Computed values

chalcopyrite CuGaTe2 (space group I-42d)
functional: r²SCAN
density ρ: 5.91 g cm⁻³
E_hull (compound itself excluded from the hull): -36 meV/atom
atomization energy per atom: 3.16 eV/atom
measured: density 5.99 g/cm³ (chalcopyrite), cohesive energy 3.239 eV per atom (heat of atomization)

C54 TiGe2 (space group No. 70)
functional: r²SCAN
current spin polarization (I_maj − I_min)/(I_maj + I_min): 0.00 %
ωp,min over all directions: 4.91 eV
plasma frequency maximized over polarization directions: 5.18 eV
ρλ product: 14.2 10⁻¹⁶ Ω m²
ρλ along the best axis: 12.6 10⁻¹⁶ Ω m²
resistivity–mean free path product along the least favorable axis: 15.4 10⁻¹⁶ Ω m²

Nb4V2Si5 (niobium vanadium silicide) (space group No. 72)
functional: PBEsol with the coupling to phonons
γ: 26.54 mJ/(mol K²)

Y4ZrN5 (yttrium zirconium nitride) (space group No. 87)
functional: r²SCAN
r2SCAN London penetration depth λL in the clean limit, including any SOC correction: 57 nm
clean-limit coherence length (r2SCAN, with any SOC correction): 3915 nm
λ⟨ω²⟩ (r2SCAN, with any SOC correction): 612 meV²
r2SCAN logarithmically averaged phonon energy ħω_log, with the spin-orbit coupling correction if any: 33.4 meV

LiSrTa2O6F (space group Imma), (011) surface
functional: r²SCAN
specific surface energy: 1.02 J m⁻²

Tm2CoIn8 intermetallic (space group No. 123), (101) face, non-spin-polarized
functional: GGA-PBEsol
specific surface energy: 1.03 J m⁻²

tetragonal HgO
functional: r²SCAN
density ρ: 12.54 g cm⁻³
E_hull (compound itself excluded from the hull): 163 meV/atom
atomization energy per atom: 1.89 eV/atom
N(EF): 0.22 per eV per atom
measured: HgO (Pnma): density 11.14 g/cm³ (298 K), cohesive energy 401.32 kJ/mol (enthalpy of atomisation at 298.15 K)

MgB2O4 (space group No. 14), temperature: 300, mass of: Mg, mass: 6.0
functional: Boltzmann equation in r2SCAN, with Mg's mass set to 6
directionally averaged κL at 300 K from the r2SCAN phonon BTE with one element's mass altered: 4.20 W/(m·K)
maximum directional κL at 300 K from the r2SCAN phonon Boltzmann transport equation with one element's mass modified: 4.59 W/(m·K)
smallest principal component of the lattice thermal conductivity tensor at 300 K from the Boltzmann transport equation with r²SCAN and a modified mass for one element: 3.80 W/(m·K)
ratio of maximum to minimum directional lattice thermal conductivity at 300 K from the Boltzmann transport equation with r2SCAN and an altered atomic mass for one element: 1.21
isotopically pure average lattice thermal conductivity at 300 K (r2SCAN, BTE, one element's mass changed): 4.23 W/(m·K)
r²SCAN BTE mode-averaged phonon linewidth normalized by frequency at 300 K with mass substitution on one element: 2.09 %

D022 Al3Nb (space group No. 139)
functional: r²SCAN
r2SCAN-calculated λ × mean-squared phonon energy: 110 meV²
r2SCAN logarithmically averaged phonon energy ħω_log: 32.2 meV
defect-free depairing current density jdp: 0.00 MA/cm²

CaLi2GeO4 (space group No. 121)
functional: HSE06
computed energy gap: 6.18 eV

K5Au4Cd4 (space group I4/m)
functional: r²SCAN
magnetic moment per atom: 0.00 μB per atom

alpha-quartz-type BPO4
functional: r²SCAN
B0: 96 GPa
measured: BPO4 (I-4): bulk modulus 56 GPa (powder, high-pressure X-ray diffraction)

Sc2CoIn8 intermetallic (space group No. 123)
functional: r2SCAN, from the Fermi surface
average Drude plasma frequency: 4.24 eV

chalcopyrite ZnSiAs2
functional: r2SCAN+rVV10
phononic thermal conductivity κph parallel to the crystallographic a axis at 300 K from the BTE at the r2SCAN level: 23.52 W/(m·K)
b-axis κl at T = 300 K obtained by solving the BTE with the r²SCAN functional: 23.52 W/(m·K)
lattice thermal conductivity κL in the c direction at 300 K from the phonon BTE with the r2SCAN functional: 21.30 W/(m·K)
phonon mean free path at which the normalized cumulative κL reaches 0.5 (BTE with r2SCAN, T = 300 K): 267.3 nm
directionally averaged lattice thermal conductivity κl at 300 K for a monoisotopic composition (Peierls–Boltzmann equation, r2SCAN): 23.72 W/(m·K)
four-phonon contribution to the total scattering rate of heat-carrying phonons at 300 K (BTE, r2SCAN): 10.2 %
measured: thermal conductivity 0.14 W/(cm K), or 14 W/(m K) (300 K), thermal conductivity 14 W/(m K) (300 K)

CdI2-type SiS2 (space group P-3m1)
functional: an optimally tuned hybrid (PBE-based)
min. direct gap minus Eg (optimally tuned hybrid DFT): 0.64 eV
tuned short-range exact-exchange mixing parameter: 27.0 %
spread of the WF selected for tuning: 2.04 Å²

CaAu8Bi3 intermetallic (space group No. 160), (10-11) face
functional: r2SCAN+rVV10
remark: perhaps lowered by a distortion
specific surface energy: 0.99 J m⁻²